DFT results

cubic HgCa6PoO2 in Fm-3m, cubic by r2SCAN -> volume 23 Å³ per atom
tetragonal Cd6Sr2Na in I41/amd, tetragonal by r2SCAN -> volume 27 Å³ per atom
trigonal SrBaAsI in P-3m1, trigonal by r2SCAN -> volume 39 Å³ per atom
trirutile CrLi2F6 by PBE -> volume 11 Å³ per atom; vs observed: CrLi2F6 (P21/c): volume = 10.38 Å³/atom (diffraction)
monoclinic Cu2K2GeS4 in P2/c, monoclinic by HSE06 -> volume 22 Å³ per atom
Ra2LaReO6 in Fm-3m by PBE0 -> volume 16 Å³ per atom
Sr2CdWO6 in P21/c by r2SCAN -> volume 14 Å³ per atom
TlCuMgSe2 in Cccm by PBEsol -> volume 23 Å³ per atom
monoclinic titanium trichloride in C2/c, monoclinic by r2SCAN+U+rVV10 -> volume 22 Å³ per atom; vs observed: TiCl3 (R-3): volume = 24.04 Å³/atom (diffraction)
monoclinic iron(II) oxide in C2/c, monoclinic by r2SCAN+U -> volume 11 Å³ per atom; vs observed: FeO (R-3m): volume = 10.07 Å³/atom (8 K, diffraction)
monoclinic AlCa2AsO6 in P21/c, monoclinic by HSE06 -> volume 10 Å³ per atom
AlB2-type HfB2 in P6/mmm by PBE -> volume 10 Å³ per atom; vs observed: volume = 9.90 Å³/atom (diffraction)
monoclinic BiRbCs2Cl6 in P21/c, monoclinic by r2SCAN+rVV10 -> volume 36 Å³ per atom
beta-sodium metavanadate in Pnma, orthorhombic by r2SCAN+rVV10 -> volume 13 Å³ per atom; vs observed: volume = 13.85 Å³/atom (diffraction)
cubic SnHgLi2 in F-43m, cubic by r2SCAN+rVV10 -> volume 19 Å³ per atom
hexagonal rhenium trioxide in P6/mmm, hexagonal by PBE -> volume 15 Å³ per atom; vs observed: ReO3 (Pm-3m): volume = 13.02 Å³/atom (diffraction)
NbNBr in P21/m, no spin by r2SCAN+rVV10 -> volume 19 Å³ per atom
Li7Si2B2 in R-3m by PBE -> volume 13 Å³ per atom
IrIn3 in I4/mmm by r2SCAN -> volume 23 Å³ per atom
tetragonal W9Ce2O28 in I4/mmm, tetragonal by r2SCAN -> volume 13 Å³ per atom
rhombohedral ZnAu2Lu in R-3m, rhombohedral by r2SCAN -> volume 19 Å³ per atom
monoclinic AlLiSi2N4 in Pc, monoclinic by PBE -> volume 10 Å³ per atom
triclinic WMnO3F3 in P1, triclinic by r2SCAN+U -> volume 13 Å³ per atom
orthorhombic SnYK in Pnma, orthorhombic by r2SCAN -> volume 35 Å³ per atom